DFT results

When L12 LaSn₃ is calculated with DFT (PBE), the VRH shear modulus G is 27.44 GPa, the Hill-averaged Young's modulus is 70.61 GPa, the c11 is 80.59 GPa, the c12 is 42.43 GPa, the c44 is 35.01 GPa and the polarization-averaged intraband plasma energy is 6.807 eV. In experiments on LaSn3 (Pm-3m), the Young's modulus is 64 GPa (nanoindentation), the C11 is 70.5 GPa (295 K, inelastic neutron scattering), the C12 is 42 GPa (295 K, inelastic neutron scattering) and the C44 is 33.5 GPa (295 K, inelastic neutron scattering). We ran SevenNet-0 (machine-learned potential) on Fe3 Ga1 O6 [R3] and found that its VRH shear modulus G is 66.80 GPa, its Hill-averaged Young's modulus is 174.6 GPa, its c11 is 254.5 GPa, its c12 is 117.3 GPa, its c13 is 95.24 GPa and its c33 is 236.7 GPa. When SnS2 [I-42d] is calculated with PBE+D3, the VRH shear modulus G is 11.56 GPa, the Hill-averaged Young's modulus is 28.97 GPa and the energy relative to the Fd3̄m phase is 72.80 meV per atom. When LiBaH3 [Pm-3m] is calculated with PET-MAD-S 1.6 (machine-learned potential), the VRH shear modulus G is 42.08 GPa, the Hill-averaged Young's modulus is 90.34 GPa, the c11 is 81.71 GPa, the c12 is 12.08 GPa, the c44 is 47.77 GPa and the VRH Poisson's ratio is 0.073. We ran PET-OMat-S (machine-learned potential) on As2 Ge1 Mg1 [Pna2₁] and found that its VRH shear modulus G is 25.12 GPa, its Hill-averaged Young's modulus is 64.67 GPa, its VRH Poisson's ratio is 0.287, its vL (polycrystal) is 4.589 km/s, its aggregate shear-wave velocity VS is 2.508 km/s and its Debye temperature ΘD from the average sound velocity is 282.4 K. When ordered Cd₀.₂Zn₀.₈S [R3m] is calculated with PET-OMAD-S (machine-learned potential), the VRH shear modulus G is 28.91 GPa, the Hill-averaged Young's modulus is 76.40 GPa, the VRH Poisson's ratio is 0.322, the vL (polycrystal) is 5.009 km/s, the aggregate shear-wave velocity VS is 2.569 km/s and the Debye temperature ΘD from the average sound velocity is 314.3 K. We ran MACE-MPA-0 (machine-learned potential) on Cs4 H4 Ni1 Pt1 [P4/mmm] and found that its VRH shear modulus G is 6.40 GPa, its Hill-averaged Young's modulus is 16.27 GPa, its c11 is 25.79 GPa, its c12 is 10.84 GPa, its c13 is 3.64 GPa and its c33 is 20.69 GPa. We ran DFT (PBEsol) on Al1 In2 Lu1 O6 [R3] and found that its VRH shear modulus G is 74.95 GPa, its Hill-averaged Young's modulus is 196.1 GPa, its c11 is 313.3 GPa, its c12 is 155.8 GPa, its c13 is 106.2 GPa and its c33 is 216.3 GPa. We ran PET-OMat-S (machine-learned potential) on FeNiGe2 [Pmc21] and found that its VRH shear modulus G is 62.71 GPa and its Hill-averaged Young's modulus is 162.3 GPa. When Cu2 O6 Sn1 W1 [R3̄] is calculated with PET-MAD-S 1.6 (machine-learned potential), the VRH shear modulus G is 81.53 GPa, the Hill-averaged Young's modulus is 215.4 GPa, the c11 is 337.6 GPa, the c12 is 170.0 GPa, the c13 is 146.3 GPa and the c33 is 239.0 GPa. When Ca1 O4 S1 [Pmn2₁] is calculated with SevenNet-l3i5 (machine-learned potential), the VRH shear modulus G is 22.57 GPa and the Hill-averaged Young's modulus is 56.19 GPa. Experiment gives Ca1 O4 S1 (anhydrite, Cmcm) a shear modulus of 29.1 GPa (isotropic polycrystalline average) and a Young's modulus of 87 GPa. We ran r²SCAN+rVV10 on O6 Pb2 Ti1 Zr1 [P4mm] and found that its VRH shear modulus G is 52.43 GPa, its Hill-averaged Young's modulus is 137.7 GPa, its c11 is 263.3 GPa, its c12 is 82.89 GPa and its c13 is 89.18 GPa. In experiments on PbZr0.5Ti0.5O3 (alloy), the shear modulus is 30 GPa (ceramic, sample possibly porous).